DFT results

| Formula | Symmetry | System | experimental value | Functional | Remark | Result |
|---|---|---|---|---|---|---|
| BaMgPb | Pnma | - | - | HSE | - | calculated band gap 0.00 eV |
| BSe (boron monoselenide) | - | 2D form | - | r²SCAN+rVV10 | - | electron affinity 2.91 eV |
| Ba2PtCu | R3m | - | - | GGA-PBEsol | - | volume 34.9 Å³/atom |
| TaTi | P4/nmm | superlattice with a 2 + 2 repeat | - | WC | - | calculated band gap 0.00 eV |
| In2AlGaN2As2 | Pm | superlattice with a 1 + 1 repeat | - | rSCAN | - | density of states within about 0.4 eV of the Fermi level 0.083 states/eV per atom |
| NdHg | Pm-3m | - | - | GGA-PBEsol | - | density of states within about 0.4 eV of the Fermi level 3.504 states/eV per atom; spin polarisation near the Fermi level 83.11 %; largest spin moment on one atom 3.248 μB |
| HfTiCu3 | P4mm | 1 + 1 superlattice | - | vdW-DF2 | - | density of states within about 0.4 eV of the Fermi level 0.526 states/eV per atom; spin polarisation near the Fermi level 1.25 %; largest spin moment on one atom 0.278 μB |
| FeCoPt2Ni2 | P-6m2 | superlattice with a 1 + 1 repeat | - | LDA | - | net magnetic moment 1.11 μB/atom |
| BaSrAu3Al4As | Pmm2 | superlattice with a 1 + 1 repeat | - | HSE | - | calculated band gap 0.00 eV |
| La2ZrTiSiGe | P222 | superlattice with a 2 + 2 repeat | - | r²SCAN | - | mean distance from Ge to its 4 nearest neighbours 2.807 Å |
| Sc2Fe2CoAl | C2/m | - | - | GGA-PBEsol | - | density 5.621 g/cm³; mean distance to the nearest neighbour 2.586 Å; lattice constant a 8.566 Å; lattice constant b 4.918 Å; lattice constant c 4.902 Å; β of the conventional cell 124.6 ° |
| ZnCN2 (zinc cyanamide) | R-3m | - | - | PET-OMAD-S (machine-learned potential) | - | formation energy -0.08 eV/atom |
| 2H-gold | - | - | Au (Fm-3m): bulk modulus 173.5 GPa (single crystal, from literature single-crystal elastic constants) | HISS | - | bulk modulus 149 GPa |
| Po3Bi2 | - | 2D form | - | HSE06+D3 | - | lattice constant a 4.451 Å; mean distance to the nearest neighbour 3.162 Å; height between the outermost atoms 7.733 Å |
| Gd2VAsO8 | I-4m2 | superlattice with a 1 + 1 repeat | - | GGA-PBEsol | - | bulk modulus 131 GPa |
| Mn2CoIn | F-43m | - | saturation moment per atom 0.475 μB (polycrystal, 5 K, SQUID) | r²SCAN | not the ground state | net magnetic moment 2.08 μB/atom |
| Li2Lu2Pd2SiGe | R3m | 2 + 2 superlattice | - | HSE | - | calculated band gap 0.61 eV |
| chalcopyrite magnesium silicon arsenide | - | - | - | LDA | doubtful: it includes the strain energy of another functional's geometry | formation energy -0.29 eV/atom |
| BaCaMg4Sb4 | Cmme | 2 + 2 superlattice | - | r²SCAN | - | median energy of the optical transitions 3.331 eV |
| Pd4Ag2AlGa | Pmmm | superlattice with a 2 + 2 repeat | - | r²SCAN | - | density 10.13 g/cm³; mean distance to the nearest neighbour 2.648 Å; lattice constant a 2.938 Å; lattice constant b 7.050 Å; lattice constant c 11.68 Å; mean distance from Ga to its 12 nearest neighbours 2.700 Å |
| CsRbMg2Sb2 | P4mm | - | - | HSEsol | - | mean electron effective mass 0.28 m_e |
| MoRuCo | P63/mmc | - | - | r²SCAN | doubtful: two programs disagree under PBEsol | refractive index at 589 nm 5.219; extinction coefficient at 589 nm 5.219; extinction coefficient at 193 nm 2.787 |
| In4P2AsSb | I-4 | - | - | r²SCAN | - | hole mass (harmonic mean over directions) 0.086 m_e |
| CsRbMgCdSb2 | Pm | superlattice with a 2 + 2 repeat | - | HSE | - | elastic Debye temperature 159.7 K |